Simulation summary

According to HSE, LaAsO4 (space group #141) has a calculated band gap of 6.10 eV.
According to r²SCAN, CuPt4 (space group #87) (+0.8% biaxial strain in the (001) plane) has a mean atomic volume of 14.7 Å³/atom.
At the r²SCAN level, TaAlC2 (space group #123) (on the lattice of HfAlC2) shows a lowest ω_opt(Γ) (< 0 if imaginary) of -115.4 cm^-1.
At the vdW-DF-C09 level, ordered Hg0.4Zn0.6S0.2Se0.8 (space group #160) (+2.4% biaxial strain in the (11-20) plane) shows a strain energy per atom of 7.664 meV atom⁻¹ and an avg. in-plane stress (+ = tension) of 2.176 GPa.
According to EAM (force field), Fe2Co2Ni3Pt (space group #69) has a mean atomic volume of 11.4 Å³/atom.
According to optB88-vdW, NiAgIn (space group #216) has a mean atomic volume of 18.6 Å³/atom.
At the WC level, PdPtS2 (space group #98) shows a mean atomic volume of 18.5 Å³/atom.
According to GGA-PBEsol, Y2SiAlC (space group #123) has a DOS near EF (about ±0.2 eV) of 0.466 states/eV per atom, a Hill shear modulus of 59.76 GPa, an isotropic Young's modulus in the Voigt–Reuss–Hill (VRH) scheme of 150.2 GPa, an elastic tensor component C11 of 205.5 GPa, an elastic tensor component C12 of 39.98 GPa and an elastic tensor component C13 of 57.04 GPa.
According to rVV10, TiPt2Se5Te (space group Cm) has a compression modulus of 37 GPa.
At the SCAN+rVV10 level, AcCuF6 (space group C2/m) (remark: doubtful: it includes the strain energy of another functional's geometry) shows a formation energy per atom of -3.19 eV atom⁻¹.
At the GGA-PBEsol level, Mg2HfZr7Zn2 (space group I4mm) (+3% uniaxial strain along [001]) shows a DOS near EF (about ±0.4 eV) of 0.975 states/eV per atom, a strain energy per atom of 1.467 meV atom⁻¹ and a uniaxial stress σ (positive in tension) of 0.504 GPa.
At the r²SCAN level, TiCuZn (space group #194) shows a formation energy per atom of -0.17 eV atom⁻¹.
According to DD-r2SCANH, Sc2InGaN4 (space group P2/m) (+0.8% biaxial strain in the (001) plane) has a calculated lowest direct band-gap energy E_dir of 3.042 eV.
At the r2SCAN+D3(BJ) level, GaS (space group #12) shows a D_calc of 3.886 g/cc, an average nearest-neighbor distance of 2.330 Å, an a of 16.00 Å, a b of 3.580 Å, a lattice constant c of 9.395 Å and an angle between the a and c axes of the conventional cell of 104.1 °. Experiment gives GaS (hexagonal, P63/mmc) a density of 3.75 g/cm³.
According to BLYP, CrWMo2Pt8 (space group #139) (remark: doubtful: it includes the strain energy of another functional's geometry) has an enthalpy of mixing ΔH_mix from the P4/mmm end members WMoPt4 and CrMoPt4 of -25.87 meV atom⁻¹.
At the r²SCAN level, chalcopyrite MgSiP2 (space group I-42d) (-1.5% uniaxial strain along [001]) shows a mean atomic volume of 20.7 Å³/atom. In the lab, unstrained MgSiP2 (I-42d) shows a volume of 20.65 Å³/atom (diffraction).
According to r2SCAN+D3(BJ), LiBiOSe (space group P4/nmm) (-1.5% biaxial strain in the (001) plane) (remark: without LO-TO splitting) has a highest phonon wavenumber at q = 0 (without LO–TO splitting) of 497 cm^-1.
At the r²SCAN level, ordered Mg0.4Cd0.4Hg0.2Te (space group #44) shows a maximum first-shell bond length around mercury of 2.853 Å.
According to HSE, Na3Li3TePo2 (space group #44) (+2.25% uniaxial strain along [001], other dimensions held) has a calculated lowest direct band-gap energy E_dir of 2.435 eV.
According to r²SCAN, CrSn4 (space group #229) has a lowest ω_opt(Γ) (< 0 if imaginary) of 17.78 cm^-1.
According to r²SCAN, TaPt2 (space group #63) has a formation energy per atom of -0.81 eV atom⁻¹.
At the GGA-PBEsol level, Ca2HgF6 (space group Immm) (+2.4% biaxial strain in the (001) plane, other dimensions held) shows a total (electronic + ionic) dielectric constant of 11.1.
At the GGA-PBEsol level, SnS2 (space group #227) shows a calculated band gap of 1.06 eV. In experiments on SnS2 (P-3m1), the band gap is 2.1 eV (n-type).
At the HSE level, Pb3MgS2Se2 (space group R-3m) shows a calculated lowest direct band-gap energy E_dir of 1.080 eV.
At the TM level, Zr2Ta2Au (space group #139) (remark: doubtful: it includes the strain energy of another functional's geometry) shows a formation energy per atom of -0.19 eV atom⁻¹.
According to r²SCAN, ordered In0.5Ga0.5Te (space group #8) has a formation energy per atom of -0.34 eV atom⁻¹.
According to GGA-PBEsol, CsSrBiBr6 (space group #149) (-0.8% biaxial strain in the (11-20) plane) has a mean atomic volume of 43.4 Å³/atom.
According to HSE, SrPbF6 (space group #166) (remark: without LO-TO splitting) has a highest phonon wavenumber at q = 0 (without LO–TO splitting) of 557 cm^-1.
According to HSE12s, Sr3In2O5Se (space group P4/mmm) has an elastic tensor component C33 of 105.1 GPa, an elastic tensor component C44 of 19.41 GPa, a VRH Poisson's ratio of 0.346, a longitudinal wave speed cL in a polycrystal of 4.820 km/s, a S-wave velocity of the polycrystalline material of 2.341 km/s and a Debye temperature (elastic) of 303.5 K.
According to TASK, InGa4P3As2 (space group R3m) (at 1.5 GPa) has a calculated lowest direct band-gap energy E_dir of 1.735 eV.
At the r²SCAN level, RbY2TlS4 (space group #187) (remark: without LO-TO splitting) shows a highest phonon wavenumber at q = 0 (without LO–TO splitting) of 312 cm^-1.
At the GGA-PBEsol level, LaRuIrP2 (space group I-4m2) shows an elastic tensor component C33 of 132.9 GPa, an elastic tensor component C44 of 23.78 GPa, a direction-averaged Drude plasma frequency of 3.852 eV, a basal-plane Drude plasma energy ħω_p of 3.632 eV, a c-axis unscreened plasma energy of 4.258 eV and a bulk resistivity × MFP, directional mean of 17.48 10⁻¹⁶ Ω m².